Calculated properties

## zinc-blende GaSb [F-43m], on the r2SCAN+rVV10 structure
LC-ωPBE results
calculated Eg (direct): 4.98 eV
lab value: band gap = 0.72 eV (sphalerite)

## CsCl-type thallous chloride
revPBE results
remark: negative for an imaginary frequency, so the structure is unstable in this method; without LO-TO splitting
highest optical phonon frequency at Γ: -37 cm-1
lab value: zone-centre TO phonon = 63.71 cm⁻¹

## ordered chalcopyrite zinc tin diphosphide
HSEsol results
enthalpy of formation: -0.25 eV per atom
lab value: formation enthalpy = -86.6 kJ/mol

## β-ferrous sulphate
revTPSS results
volume per atom: 12.0 A^3/atom
lab value: volume = 11.81 Å³/atom (293 K, diffraction)

## 3C-carborundum [F4̄3m]
PET-OMAD, harmonic, on a structure that the potential relaxed and DFT didn't results
zone-center TO phonon frequency: 782 cm-1
lab value: zone-centre TO phonon = 796 cm⁻¹ (3C, bulk value)

## marcasite-type ruthenium diantimonide [Pnnm]
optB88-vdW results
longitudinal elastic wave velocity: 4.99 km/s
transverse acoustic velocity: 2.97 km/s
Debye temperature θD: 346 K
lab value: Debye temperature = 359 K (single crystal, calorimetric, specific heat)

## zero-dimensional perovskite Cs4PbBr6 [R-3c]
r2SCAN results
remark: the highest polar mode's
zone-center TO phonon frequency: 103 cm-1

## K3Ta2AsS11 [Cc]
r2SCAN+rVV10, corrected for spin-orbit coupling results
enthalpy of formation: -0.98 eV per atom